At the DFT-LDA level, Ti₂Fe₂Rh₂GaAl (space group #115) (strained +4.5% in shear between [100] and [001]) shows a computed electronic band gap of 0.0 eV.
At the LC-ωPBE level, CsGeO6I (space group P312) shows a computed electronic band gap of 10.1 eV.
According to r2SCAN+rVV10+SOC, KRb3Li4Te4 (space group Amm2) has a computed electronic band gap of 2.6 eV.
According to BEEF-vdW, AgCu₇ (space group #10) has a computed electronic band gap of 0.0 eV.
At the TPSSh level, Bi₃SbSeTe₅ (space group #160) (pressure: 0.5 GPa) shows a computed electronic band gap of 0.7 eV.
At the r2SCAN meta-GGA level, CsKCu2C4 (space group P4/mmm) (+0.5% biaxial strain in the (001) plane) shows a computed electronic band gap of 1.9 eV.
According to DFT (PBEsol), MgGeO3 (space group R-3) (R-3 order with 62% unlike pairs) has a computed electronic band gap of 1.3 eV. Measurements on MgGeO3 (Pbca) find an optical gap of 5.68 eV (polycrystal, 295 K, diffuse reflectance).
At the DD-RSH-CAM level, NaMgSbCl6 (space group P312) shows a computed electronic band gap of 5.2 eV.
According to HSE06 hybrid DFT, Ta2O5 (space group C2/m) (+1.6% uniaxial strain along [001]) has a computed electronic band gap of 4.7 eV. Experimentally, unstrained Ta2O5 (Amm2) has a band gap of 4.0 eV (powder, diffuse reflectance).
According to HSE06 hybrid DFT, Cu₅Au₅Sn₂ (space group #3) (pressure: 5 GPa) has a computed electronic band gap of 0.0 eV.
At the DFT (PBEsol) level, NaLaTl₂I₆ (space group #146) shows a computed electronic band gap of 2.9 eV.
According to HISS, Au2CdPbS3Te (space group Cm) (on the lattice of Ag2CdPbS3Te) has a computed electronic band gap of 0.0 eV.